DFT results

According to PBEsol+SOC, HfFe2Pd9 [P-3m1] (remark: not the ground state) has a D(E) averaged from about 0.4 eV below to about 0.4 eV above EF of 0.896 states/eV per atom, a maximum site-projected spin moment of 3.340 Bohr magnetons and a max. abs. orbital moment on a single atom of 0.078 Bohr magnetons.

According to r2SCAN+SOC, LaAgMg3In2 [P-4m2] has a D(E) averaged from about 0.4 eV below to about 0.4 eV above EF of 0.438 states/eV per atom and an energy relative to the composition-weighted average of LaAgIn5 and LaAgMg5 in their P4/mmm forms of -102.8 meV atom⁻¹.

According to r2SCAN, NbCu2 [P6/mmm] has a D(E) averaged from about 0.4 eV below to about 0.4 eV above EF of 0.349 states/eV per atom.

According to SCAN+rVV10, HfGeSe4 [I41/a] (+1.2% uniaxial strain along [100]) has a D(E) averaged from about 0.4 eV below to about 0.4 eV above EF of 0.249 states/eV per atom.

At the BEEF-vdW level, NiPtPd8Bi2 [C2/m] shows a D(E) averaged from about 0.4 eV below to about 0.4 eV above EF of 0.947 states/eV per atom and an energy relative to the composition-weighted average of PtPd4Bi and NiPd4Bi in their C2/m forms of -0.632 meV atom⁻¹.

According to r2SCAN-L, Hf5Sc3In [Fmm2] has a D(E) averaged from about 0.4 eV below to about 0.4 eV above EF of 1.247 states/eV per atom and an energy relative to the composition-weighted average of Sc8In and Hf8In in their I4/mmm forms of 42.58 meV atom⁻¹.

According to WC, LaZnIn2 [C2/m] has a D(E) averaged from about 0.4 eV below to about 0.4 eV above EF of 0.552 states/eV per atom.

At the HISS level, Ta6Zn2GaAl3 [C2] shows a D(E) averaged from about 0.4 eV below to about 0.4 eV above EF of 0.267 states/eV per atom and an energy relative to the composition-weighted average of Ta2ZnAl and Ta2GaAl in their Amm2 forms of -14.67 meV atom⁻¹.

At the rev-vdW-DF2 level, TiAl3 (titanium trialuminide) [Fmmm] shows a D(E) averaged from about 0.4 eV below to about 0.4 eV above EF of 0.470 states/eV per atom.

According to r2SCAN+rVV10, Ti2NbAlC2 [P3m1] has a D(E) averaged from about 0.4 eV below to about 0.4 eV above EF of 0.315 states/eV per atom.

According to LDA, B2 ScAg has a D(E) averaged from about 0.4 eV below to about 0.4 eV above EF of 1.004 states/eV per atom.

Experiment gives PVO4 (Cmcm) an ordered moment of 0.8 μB (for V, at 2 K, by neutron diffraction, on a powder). At the LDA level, PVO4 [I41/amd] shows a D(E) averaged from about 0.4 eV below to about 0.4 eV above EF of 0.419 states/eV per atom, a spin polarisation in the vicinity of the Fermi level of 100 % and a maximum site-projected spin moment of 1.822 Bohr magnetons.

According to PBEsol, Ta3Nb3Ru2 [I4mm] has a D(E) averaged from about 0.4 eV below to about 0.4 eV above EF of 0.639 states/eV per atom, a maximum zone-centre vibrational frequency of the computational cell of 239.9 cm-1 and an energy relative to the composition-weighted average of Ta3Ru and Nb3Ru in their P4/mmm forms of 10.24 meV atom⁻¹.

At the PBEsol level, Hf2TaV3C4 [C2] (remark: doubtful: it relaxed to a cell whose proportions differ from the given one's by over 8%) shows a D(E) averaged from about 0.4 eV below to about 0.4 eV above EF of 0.370 states/eV per atom, a shear modulus (VRH average) of 147.6 GPa, a Hill-averaged Young's modulus of 361.1 GPa, a maximum zone-centre vibrational frequency of the computational cell of 779.2 cm-1, an energy relative to the composition-weighted average of HfV2C2 and HfTa2C2 in their Immm forms of 20.81 meV atom⁻¹ and a Poisson's ratio (Voigt–Reuss–Hill average) of 0.223.

At the HSE06 level, LaTa2Ir2 [Fmmm] shows a D(E) averaged from about 0.4 eV below to about 0.4 eV above EF of 0.506 states/eV per atom.

According to r2SCAN, MnFeCoNi [I-4m2] (remark: doubtful: it relaxed to a cell whose proportions differ from the given one's by over 8%) has a D(E) averaged from about 0.4 eV below to about 0.4 eV above EF of 0.517 states/eV per atom, a spin polarisation in the vicinity of the Fermi level of -37.46 %, a maximum site-projected spin moment of 3.607 Bohr magnetons and an energy relative to the composition-weighted average of Mn2CoNi and Fe2CoNi in their I-4m2 forms of -31.98 meV atom⁻¹.

At the AM05 level, alpha-iron disilicide shows a D(E) averaged from about 0.4 eV below to about 0.4 eV above EF of 0.411 states/eV per atom.

According to LDA, TiNbZr4Zn6 [I4/mmm] has a D(E) averaged from about 0.4 eV below to about 0.4 eV above EF of 0.720 states/eV per atom.

At the PBEsol level, Y6BiO12 [R-3] (-2.4% uniaxial strain along [0001]) shows a D(E) averaged from about 0.4 eV below to about 0.4 eV above EF of 0.573 states/eV per atom, a strain energy of 5.201 meV atom⁻¹ and a longitudinal stress in uniaxial tension (+) or compression (−) of -5.078 GPa.

At the OFR2 level, Pb3W2N6 [I4/mmm] (on the lattice of Ca3W2N6) shows a D(E) averaged from about 0.4 eV below to about 0.4 eV above EF of 0.134 states/eV per atom.

According to HSE06, hexagonal WC [P-6m2] has a D(E) averaged from about 0.4 eV below to about 0.4 eV above EF of 0.099 states/eV per atom.

According to WC, NbVRh4Sn2 [Cmmm] (remark: not the ground state) has a D(E) averaged from about 0.4 eV below to about 0.4 eV above EF of 0.736 states/eV per atom, a spin polarisation in the vicinity of the Fermi level of 36.12 % and a maximum site-projected spin moment of 1.521 Bohr magnetons.

At the HSE06 level, Au (gold) [Im-3m] shows a D(E) averaged from about 0.4 eV below to about 0.4 eV above EF of 0.233 states/eV per atom.

At the LAK level, IrCoCuAl3 [P4mm] shows a D(E) averaged from about 0.4 eV below to about 0.4 eV above EF of 0.209 states/eV per atom, a spin polarisation in the vicinity of the Fermi level of -7.50 % and a maximum site-projected spin moment of 0.903 Bohr magnetons.